Calculated properties

Sr3SbBO3 (P63/mmc) by an estimate of Eu²⁺'s light (r²SCAN+U ΔSCF and a learned potential's force constants, scaled to measurement) -> estimated energy of Eu²⁺'s 5d-4f emission 2.15 eV